HfTa2C3 (P-3m1) | GGA-PBE | N(E) within ~0.2 eV of EF 0.269 states/eV per atom | direction-averaged Drude plasma frequency 6.047 eV | in-plane Drude plasma frequency 6.141 eV | ωp ∥ c 5.852 eV | (ρλ)_avg over directions 10.85 10⁻¹⁶ Ω m² | ρλ figure of merit for basal-plane transport 10.52 10⁻¹⁶ Ω m²
Ag2PNS4 (Cm), +1.6% (001) biaxial strain, out-of-plane dimension fixed | PBE+D3(BJ) | N(E) within ~0.2 eV of EF 0.377 states/eV per atom | energy relative to the unstrained structure 1.771 meV per atom | average in-plane normal stress (+ tensile, − compressive) 1.070 GPa
Co3Cu (I4/mmm), biaxial ε∥ = +0.8%, (110) plane | GGA-PBEsol | N(E) within ~0.2 eV of EF 1.271 states/eV per atom | Fermi-surface average of vF 2.475 10⁵ m/s | spin polarization near the Fermi level -74.57 % | highest spin magnetic moment among all atomic sites 1.718 μ_B | energy relative to the unstrained structure 1.389 meV per atom | average in-plane normal stress (+ tensile, − compressive) 3.017 GPa
Au2PdAg (F-43m), using the Au2NiAg cell parameters | r²SCAN | N(E) within ~0.2 eV of EF 0.261 states/eV per atom | Fermi-surface average of vF 10.15 10⁵ m/s
rock-salt TiN (Fm-3m), +2% biaxial strain in the (110) plane | GGA-PBEsol | N(E) within ~0.2 eV of EF 0.420 states/eV per atom | Fermi-surface average of vF 7.028 10⁵ m/s | energy relative to the unstrained structure 13.07 meV per atom | average in-plane normal stress (+ tensile, − compressive) 11.55 GPa
Zr2CSn MAX phase, biaxial ε∥ = +1.5%, (0001) plane | GGA-PBEsol | N(E) within ~0.2 eV of EF 0.380 states/eV per atom | energy relative to the unstrained structure 5.763 meV per atom | average in-plane normal stress (+ tensile, − compressive) 3.668 GPa
HfTiTaN3 (P3m1) | GGA-PBE | N(E) within ~0.2 eV of EF 0.366 states/eV per atom
HfTiCoSi2 (I-4m2) | GGA-PBE | N(E) within ~0.2 eV of EF 0.797 states/eV per atom | spin polarization near the Fermi level 36.33 % | highest spin magnetic moment among all atomic sites 0.768 μ_B
Ti3CN2 (I4/mmm), using the Hf3CN2 cell parameters | WC | N(E) within ~0.2 eV of EF 0.442 states/eV per atom
NbSnS4, 2D slab, -0.75% in-plane uniaxial strain perpendicular to the shortest lattice vector | GGA-PBEsol | N(E) within ~0.2 eV of EF 0.458 states/eV per atom | energy relative to the unstrained structure 0.496 meV per atom | 2D uniaxial stress σ (positive in tension) -0.535 N/m
tantalum disulfide, 2D slab, using the TaSe2 cell parameters | GGA-PBEsol | N(E) within ~0.2 eV of EF 0.575 states/eV per atom
ordered NiGe0.5Si0.5 (P21/m), biaxial ε∥ = -2.4%, (001) plane | DFT-LDA | N(E) within ~0.2 eV of EF 0.311 states/eV per atom
potassium tetrafluoroargentate(II) (C2/m) | PBE+D3(BJ) | N(E) within ~0.2 eV of EF 0.601 states/eV per atom
ZrTiNbN3 (Imm2), biaxial ε∥ = +1.6%, (001) plane | GGA-PBEsol | N(E) within ~0.2 eV of EF 0.419 states/eV per atom
Cs2AuMnCl6 (P-3m1) | GGA-PBE | N(E) within ~0.2 eV of EF 0.536 states/eV per atom | spin polarization near the Fermi level 79.43 % | highest spin magnetic moment among all atomic sites 4.045 μ_B
AgNi2Al (F-43m), at 12 GPa | GGA-PBEsol | N(E) within ~0.2 eV of EF 0.528 states/eV per atom | Fermi-surface average of vF 5.985 10⁵ m/s
L12 Fe3Pt (Pm-3m) | WC | N(E) within ~0.2 eV of EF 1.149 states/eV per atom | Fermi-surface average of vF 3.082 10⁵ m/s | spin polarization near the Fermi level -54.29 % | highest spin magnetic moment among all atomic sites 2.727 μ_B; vs expt.: ordered moment 2.7 μB (for Fe)
Co4NiIrCu2 (P2/m) | DFT-LDA | N(E) within ~0.2 eV of EF 1.326 states/eV per atom | spin polarization near the Fermi level -47.77 % | highest spin magnetic moment among all atomic sites 1.520 μ_B
LiGaSSe (P3m1), biaxial ε∥ = -1%, (0001) plane | r²SCAN+rVV10 | N(E) within ~0.2 eV of EF 0.182 states/eV per atom
Ag2MnGeSe4 (I-42m) | DFT-LDA (remark: not the ground state; doubtful) | N(E) within ~0.2 eV of EF 0.068 states/eV per atom | spin polarization near the Fermi level 38.41 %
NbAlN2 (P-3m1), biaxial ε∥ = +2.4%, (0001) plane | r²SCAN | N(E) within ~0.2 eV of EF 0.274 states/eV per atom | Fermi-surface average of vF 4.468 10⁵ m/s | energy relative to the unstrained structure 21.66 meV per atom | average in-plane normal stress (+ tensile, − compressive) 14.20 GPa
ordered InTe0.6S0.4 (I4/mmm), -4.5% strain along [100], no Poisson relaxation | PBE+D4 | N(E) within ~0.2 eV of EF 0.385 states/eV per atom
CaGeSe3, 2D slab | DFT-LDA | N(E) within ~0.2 eV of EF 0.752 states/eV per atom
ordered InP0.5Sb0.5 (R3m), at a pressure of 8 GPa | GGA-PBEsol (remark: doubtful) | N(E) within ~0.2 eV of EF 0.042 states/eV per atom